DFT results

DFT-PBE predicts that a Li_Zn center in Mg4O5Zn (I4/m) (substituted fraction x = 1/4) has a lattice parameter along the a axis of 6.752 Å, a lattice parameter c of 4.237 Å, a ⟨d⟩ from the doped site to its 6 NNs of 2.187 Å and a volumetric strain based on volume per atom of -0.734 %. DFT-PBEsol predicts that Ca3H2Sn (Cmcm) has a lattice parameter along the a axis of 8.743 Å, a b-axis length of 11.21 Å and a lattice parameter c of 5.210 Å. As measured, it has a = 8.866, b = 11.371, c = 5.22 Å (296 K, diffraction, on the paper's own axes). DFT (r2SCAN) predicts that Bi substituting for W in a sheet of WSeTe (1 in 12) has a lattice parameter along the a axis of 3.516 Å, a b-axis length of 6.058 Å, a vertical distance between the top and bottom atoms of 3.834 Å, a ⟨d⟩ from the doped site to its 6 NNs of 2.927 Å and a ΔA_atom/A_atom of 4.757 %. DFT-PBEsol gives a P_Ge center in GeSi5 (P-1) (substituted fraction x = 1/4) a lattice parameter along the a axis of 3.866 Å, a b-axis length of 6.678 Å, a lattice parameter c of 10.15 Å, a ⟨d⟩ from the doped site to its 4 NNs of 2.366 Å and a volumetric strain based on volume per atom of -1.446 %. DFT (r2SCAN) gives Cd3S2Se (Cmc21) a lattice parameter along the a axis of 12.68 Å, a b-axis length of 7.315 Å and a lattice parameter c of 6.875 Å. DFT-PBEsol predicts that wurtzite SZn (P63mc) has a lattice parameter along the a axis of 3.785 Å and a lattice parameter c of 6.212 Å. Measurements on it find a = 3.823, c = 6.256 Å (2H wurtzite, pure end member of linear composition fit). PBE+D3(BJ) predicts that a Ti_Sb center in tetradymite-type Sb2SeTe2 (R-3m) (x_Ti = 12.5%) has a lattice parameter along the a axis of 4.181 Å, a lattice parameter c of 28.97 Å, a ⟨d⟩ from the doped site to its 6 NNs of 2.743 Å and a volumetric strain based on volume per atom of -1.655 %. DFT-PBE gives Al5Au4Ga3 (P-43m) a lattice parameter along the a axis of 6.088 Å.